- akimotoite (magnesium metasilicate) (R-3, #148), (10-11) surface, 7.8 Å film: LDA CBM depth below vacuum 2.47 eV
- (110) rock-salt tin monoselenide surface (Fm-3m, #225), 8.4 Å film: PBEsol CBM depth below vacuum 3.93 eV; vs measured: SnSe (orthorhombic (GeS-type, Pnma)): electron affinity 4.03 eV ((100) face, photoemission plus optical absorption)
- 1T-HfS2 (P-3m1), sheet, 3 layers: LAK CBM depth below vacuum 5.02 eV
- (001) rock-salt sodium hydride surface, 16.8 Å film: HSE06@PBE CBM depth below vacuum 0.82 eV
- GaInO3 (R-3), (0001) surface, 9.4 Å film: PBEsol CBM depth below vacuum 4.55 eV
- (001) monoclinic hafnia surface, 7.8 Å film: AM05 CBM depth below vacuum 2.79 eV; vs measured: HfO2 (phase not stated): electron affinity 2.5 eV
- romarchite (tin monoxide), nanosheet, 5 layers: optB88-vdW CBM depth below vacuum 3.58 eV; vs measured: SnO (P4/nmm): electron affinity 3.8 eV (printed film about 4 nm thick, UPS)
- (110) zinc-blende gallium phosphide surface (F-43m, #216), 9.7 Å film: PBE+D3 CBM depth below vacuum 4.13 eV; vs measured: electron affinity 3.45 eV (single crystal, (110) face, cleaved surface, approximate preliminary value, photoemission)
- (11-20) In₅P₂As₃ surface (R3m, #160), 8.6 Å film: rVV10 CBM depth below vacuum 4.31 eV
- (100) t-zirconium dioxide surface, 5.4 Å film: LDA CBM depth below vacuum 2.52 eV; vs measured: ZrO2 (phase not stated): electron affinity 2.5 eV
- ZrSnS4 (P2/m), sheet, 5 layers: LAK CBM depth below vacuum 6.26 eV
- SnPtS₄ (C2/m, #12), nanosheet, 3 layers: rev-vdW-DF2 CBM depth below vacuum 5.31 eV
- CrAlO₂Cl₂ (Pmm2, #25), nanosheet, 2 layers: rev-vdW-DF2 (remark: doubtful) CBM depth below vacuum 5.12 eV
- (11-20) Sn₂CGe surface (R3m, #160), 7.7 Å film: LDA CBM depth below vacuum 4.31 eV
- (11-20) Pb₂SSe surface (R-3m, #166), 4.3 Å film: r²SCAN CBM depth below vacuum 3.02 eV
- SnGeSe₂ (Pmc2₁, #26), nanosheet, 3 layers: MS2 (remark: doubtful) CBM depth below vacuum 3.36 eV
- (010) Al₂GeSiO₇ surface (Cm, #8), 7.8 Å film: LDA CBM depth below vacuum 4.77 eV
- (100) Ga₂PAs surface (Pmn2₁, #31), 7.9 Å film: PBE+D3(BJ) CBM depth below vacuum 3.65 eV
- (311) cubic strontium fluoride surface (Fm-3m, #225), 13.9 Å film: PBEsol (remark: doubtful: the cell's symmetry or starting geometry may have kept it from a lower structure) CBM depth below vacuum 1.40 eV
- HfSSe (C2/m, #12), nanosheet, 3 layers: LDA CBM depth below vacuum 5.51 eV
- yttrium chloride (C2/m, #12), nanosheet, 2 layers: r²SCAN+D3(BJ) CBM depth below vacuum 3.27 eV
- (11-20) SnGeSeTe surface (R3m, #160), 4.2 Å film: rev-vdW-DF2 CBM depth below vacuum 3.88 eV
- (100) InGaS₂ surface (Pmn2₁, #31), 5.7 Å film: HSE06@PBE CBM depth below vacuum 4.57 eV
- MnSbS2Br (C2/m), (010) surface, 5.7 Å film: PBEsol CBM depth below vacuum 4.48 eV